Calculated properties

AlMgY2 (space group P4/mmm, tetragonal) / PET-OMat-S (machine-learned potential) / incompressibility 50 GPa
In4GaSb5 (space group I-4) / r2SCAN / incompressibility 45 GPa
Ga3TiV2 (space group Cmmm, orthorhombic) / r2SCAN / incompressibility 149 GPa
In2Ga5P5Sb2 (space group R3m) / SevenNet-0 (machine-learned potential) / incompressibility 53 GPa
PZr4 (space group Pm-3m, cubic) / PET-OMat-S (machine-learned potential) / incompressibility 101 GPa
Fe4MnNi3 (space group Pmmm, orthorhombic) / PBEsol (remark: doubtful) / incompressibility 200 GPa
B6Ca (space group Pm-3m, cubic) / PET-OMat-S (machine-learned potential) / incompressibility 134 GPa; vs expt.: bulk modulus = 170 GPa (powder, synchrotron XRD in a diamond anvil cell at room temperature)
CoNb2Ni2Si4 (space group P3m1, trigonal) / PBEsol / incompressibility 178 GPa
SiSrZn (space group P-6m2, hexagonal), same cell size and shape as LaZnSi / MACE-MPA-0 (machine-learned potential) / incompressibility 62 GPa
As3Cd2CsMg2 (space group Pmmm, orthorhombic) / PET-MAD-S 1.6+D3(BJ) (machine-learned potential) / incompressibility 32 GPa
BrCl3CsFr3 (space group Amm2, orthorhombic) / PET-MAD-S 1.6 (machine-learned potential) / incompressibility 10 GPa
BeRuSi (space group I4mm) / PBEsol / incompressibility 229 GPa
Al3In2N4Sb (space group Imm2, orthorhombic) / r2SCAN / incompressibility 130 GPa
Ge2RuV5 (space group P-4m2, tetragonal) / PBEsol / incompressibility 221 GPa
BaPbHgO2Cl2 (space group Cm) / HSE06 / incompressibility 31 GPa
Fe5Si (space group P-3m1, trigonal) / PET-OMat-S (machine-learned potential) / incompressibility 166 GPa